| formula | symmetry | method | atomic volume [Å3/atom] | experimental value |
|---|---|---|---|---|
| Tl2Po2O5 | I-4m2 | r2SCAN+rVV10 | 19.4 | - |
| PbZnK2 | Cmcm | r2SCAN+rVV10 | 35.4 | - |
| ordered CaZr0.5Ti0.5O3 | R3 | r2SCAN | 12.9 | - |
| ThCl2 (thorium dichloride) | P-3m1 | r2SCAN+rVV10 | 25.8 | - |
| hexagonal Li2O2 | P63/mmc | HSE06 | 8.0 | volume = 8.47 Å³/atom (diffraction) |
| Pd4Te3 | Pm-3m | PBEsol | 22.3 | - |
| YCuS2 | P21/c | r2SCAN+rVV10 | 18.3 | YCuS2 (Pnma): volume = 21.06 Å³/atom (diffraction) |
| AlB2-type hafnium diboride | P6/mmm | r2SCAN+rVV10 | 9.8 | volume = 9.90 Å³/atom (diffraction) |
| Li4ZnP2 | R-3m | r2SCAN | 14.2 | - |
| Mg2La | P6_3/mmc | r2SCAN | 28.4 | Mg2La (Fd-3m): volume = 28.27 Å³/atom (diffraction) |
| LiI (lithium iodide) | P6_3/mmc | r2SCAN+rVV10 | 26.6 | LiI (Fm-3m): volume = 27.00 Å³/atom (diffraction) |
| RhTi3H | P4_2/mmc | r2SCAN+rVV10 | 12.9 | - |
| Ba3RbS4 | Pm-3m | r2SCAN | 33.8 | - |
| Cs2MnI6 | Fm-3m | r2SCAN+rVV10 | 40.1 | - |
| Sr2GeSe4 | Ama2 | r2SCAN | 29.4 | volume = 28.70 Å³/atom (diffraction) |
| Hf2SrRaO6 | Cmcm | PBEsol | 14.2 | - |
| RuRbAs | P4/nmm | r2SCAN+rVV10 | 31.5 | - |
| NaGeBr3 | R3c | PBEsol | 29.8 | - |
| TiCaOF4 | C2/c | r2SCAN | 13.9 | - |
| HfCaSr3O6 | R-3c | r2SCAN | 15.2 | - |
| TaPbS2 | P6_3/mmc | r2SCAN+rVV10 | 21.6 | - |
| ordered HfSe1.5S1.5 | Pm | r2SCAN+D4 | 22.0 | - |
| LiInS2 | Pmc21 | PBEsol | 22.4 | LiInS2 (Pna21): volume = 22.43 Å³/atom (diffraction) |
| Ga2InP4H3 | Cmc2_1 | HSE06 | 18.5 | - |